Simulation summary

[DFT-HSE06] palladium chromium selenide (PdCrSe4) (space group No. 10), spins alternating (100) planes: theoretical band-gap energy = 0.00 eV
[DFT-HSE06] zirconium niobium germanide (Zr2Nb2Ge3) (space group No. 12): theoretical band-gap energy = 0.00 eV
[MS-PBEl] Nb2VAu2 intermetallic (space group No. 139): theoretical band-gap energy = 0.00 eV
[DFT-HSE06] tungsten telluride (W3Te4) (space group No. 176): theoretical band-gap energy = 0.00 eV
[PBEsol+DMFT] thulium manganese germanide (TmMn2Ge2) (space group No. 139) (remark: 4f levels left out): theoretical band-gap energy = 0.00 eV
[r2SCAN+D3(BJ)] C8H4N2 (space group No. 14), at 1.5 GPa: theoretical band-gap energy = 3.19 eV
[GW (G₀W₀@HSE06)] CuPt-type In0.5Ga0.5As: theoretical band-gap energy = 0.71 eV; vs measured: In0.5Ga0.5As (alloy): band gap = 0.8 eV (polycrystal, 100 K, direct, n = 5e16 to 2.5e18 cm-3, photoconductivity)
[optPBE-vdW] potassium indium oxide (KInO2) (space group No. 166): theoretical band-gap energy = 0.61 eV
[DD-r2SCANH] C2H6Hg (space group P21/c), +2.25% shear strain between [001] and [010]: theoretical band-gap energy = 6.79 eV
[DFT (LDA)] TeCl (space group No. 2): theoretical band-gap energy = 0.66 eV
[WC] Pt2Pd3Cu intermetallic (space group No. 123), +1.6% uniaxial strain along [100]: theoretical band-gap energy = 0.00 eV
[MS-PBEl] Fe2AlB2 (space group Cmmm): theoretical band-gap energy = 0.00 eV; vs measured: band gap = 0 eV (metallic, no gap)
[DFT-HSE06] Ta3Hg intermetallic (space group No. 223): theoretical band-gap energy = 0.00 eV
[DFT-r2SCAN] ordered Cd0.25Hg0.25Zn0.5Se (space group No. 6): theoretical band-gap energy = 0.80 eV
[MVS] calcium magnesium copper oxide (CaMgCu4O6) (space group No. 25): theoretical band-gap energy = 0.00 eV
[DFT-HSE06] wurtzite InSb (space group No. 186), +1.12% shear strain between [11-20] and [0001]: theoretical band-gap energy = 0.33 eV; vs measured: unstrained InSb (zincblende, F-43m): band gap = 0.17 eV (300 K)
[PBEsol+D3(BJ)] CsSnI2Br (space group No. 47): theoretical band-gap energy = 1.17 eV; vs measured: CsSnI2Br (phase not stated): optical gap = 1.37 eV (Tauc plot)
[WC] Si2GeSn (space group P2/m), +1% biaxial strain in the (010) plane: theoretical band-gap energy = 0.00 eV
[M06-HF] Th4N2Bi2SO (space group No. 21): theoretical band-gap energy = 5.05 eV
[DFT-r2SCAN] orthorhombic SrCuO2, -3.6% uniaxial strain along [001], other dimensions held: theoretical band-gap energy = 0.00 eV; vs measured: unstrained SrCuO2 (Cmcm): band gap = 1.42 eV (single crystal, 300 K, polarized absorption)
[HSE06@PBE] GeBi2Sb2Te7 (space group No. 164), -2.25% uniaxial strain along [11-20]: theoretical band-gap energy = 0.43 eV
[LAK] oxammite (C2H10N2O5): theoretical band-gap energy = 3.83 eV
[HSE06+D3(BJ)] LaH2I (space group No. 166): theoretical band-gap energy = 3.04 eV
[HISS] Nb2Mn3Au intermetallic (space group No. 194) (remark: doubtful: it relaxed to a cell whose proportions differ from the given one's by over 8%): theoretical band-gap energy = 0.00 eV